Tl₂SnTe₅ in Fmmm, Sb at the Te position (4-fold site), substitution level 1/20 by MACE-MPA-0 (machine-learned potential) (remark: doubtful) => substitution energy 0.13 eV
cubic spinel zinc orthogermanate by vdW-DF-C09 => atomic volume 10.5 Å^3/atom [experiment: Zn2GeO4 (R-3): volume 13.41 Å³/atom (diffraction)]
BeTe in F-43m by HSE06 => calculated width of the largest electronic gap close to E_F 2.760 eV, calculated HOMO-LUMO energy gap ΔE_HL 2.760 eV [experiment: band gap 2.8 eV (indirect)]
Ta₄V₄Ga₃Ge in P2/m by PBEsol => bulk modulus B_0 198 GPa